According to PET-OMAD-S (machine-learned potential), InGa4As3NSb in Cm has a shear modulus (Hill average) of 35.66 GPa, a Young's modulus (Hill average) of 91.14 GPa, a highest zone-centre vibration of the computed cell of 538.7 cm⁻¹, an energy of mixing from InGa4As4Sb and InGa4N4Sb in the Cm structure of 43.69 meV/atom, a Poisson's ratio (Hill average) of 0.278 and a Vickers hardness (empirical estimate) of 5.384 GPa.
At the PET-OMat-S (machine-learned potential) level, In5SnSb3Te in P1 (-2.4% uniaxial strain along [010]) shows a volume of 36.8 Å³/atom.
At the r2SCAN+SOC level, SrMn2H6 in P6/mmm shows a net magnetic moment of 0.80 μB/atom.
At the PBEsol level, palmierite-type Ba3Nb2O8 (-1.6% biaxial strain in the (0001) plane) shows a computed band gap of 4.60 eV.
According to PBEsol, HgZn5S4Se2 in P3m1 has a bulk modulus of 70 GPa.
According to HSE06, TaAu4 in I4/m has a density of states within about 0.4 eV of the Fermi level of 0.490 states/eV per atom.
According to r2SCAN, MnOsAl in P4/nmm (remark: without LO-TO splitting) has a highest zone-center phonon frequency of 392 cm-1.
According to r2SCAN, SnGeSi6 in Pm (+1.5% shear strain between [100] and [001]) has a mean distance to the nearest neighbour of 2.385 Å, a shortest distance from Ge to its first shell of neighbours of 2.417 Å and a longest distance from Ge to its first shell of neighbours of 2.613 Å.
At the r2SCAN level, dizirconium silicide in I4/mcm (-0.8% biaxial strain in the (001) plane) shows a strain normal to the (001) plane of 0.488 %.
At the PBEsol+DMFT level, Y3NiGa3Si2 in P-62m shows a largest lasting moment of a d shell in the paramagnet of 0.094 μB, a largest instantaneous moment of a d shell of 1.018 μB and a mass enhancement of the quasiparticles of 1.088.
According to HSE12s, Mg4GeSe3S2 in Cm has a computed band gap of 1.50 eV.
At the PBEsol level, HfTiCSb in P-6m2 (on the lattice of HfZrCSb) shows a phonon-limited resistivity at 300 K of 30.4 μΩ cm.
According to HISS, BaSrZr2O6 in Imm2 (on the lattice of BaSrPb2O6) (remark: without LO-TO splitting) has a highest zone-center phonon frequency of 791 cm-1.
According to PBEsol0, BiNbO4 in Cmc21 (+2% biaxial strain in the (001) plane) has a computed smallest direct gap of 4.500 eV. Experiment gives BiNbO4 (P-1) an optical gap of 3.36 eV (at an unstated temperature, by diffuse reflectance, on a polycrystal).
At the r2SCAN level, CsNa2I3 in P-3m1 shows a lowest optical phonon at the zone centre (negative if imaginary) of 37.96 cm⁻¹.
According to SCAN, ScPtCd in I4mm (remark: doubtful: it includes the strain energy of another functional's geometry) has a formation energy of -0.96 eV/atom.
At the HSE06 level, AgInSe2O8 in C2/m shows a mean electron effective mass of 0.42 m_e.
According to PBEsol, Zn3Sn2S3Se2 in R3m (at 2 GPa) has a volume of 19.3 Å³/atom.
At the r2SCAN+D3(BJ)-ATM level, Sr3Zn3BiAs2H3 in R3 (at 10 GPa) shows a volume of 16.9 Å³/atom.
At the HSE06 level, PtAu2Cu in Cmmm shows a bulk modulus of 169 GPa.
At the r2SCAN+D3(BJ)-ATM level, orthorhombic copper germanide shows a density of states within about 0.2 eV of the Fermi level of 0.262 states/eV per atom.
At the GW (G0W0 from r2SCAN) level, SrYScTe4 in P2/m (+0.8% biaxial strain in the (001) plane) shows a computed smallest direct gap of 1.772 eV.
According to PBEsol, cobalt disilicide in I4/mcm has a density of states within about 0.4 eV of the Fermi level of 0.356 states/eV per atom and a highest zone-centre vibration of the computed cell of 435.0 cm⁻¹.
According to LDA, Sr3AlO in Pm-3m has a density of states within about 0.2 eV of the Fermi level of 1.038 states/eV per atom, a shear modulus (Hill average) of 27.59 GPa, a Young's modulus (Hill average) of 69.54 GPa, an elastic constant C11 of 73.53 GPa, an elastic constant C12 of 35.71 GPa and an elastic constant C44 of 35.54 GPa.